monoclinic HfPdSi [No. 11] by GGA-PBEsol → volume 15.8 Å^3/atom [expt.: HfPdSi (Pnma): volume 16.05 Å³/atom (diffraction)]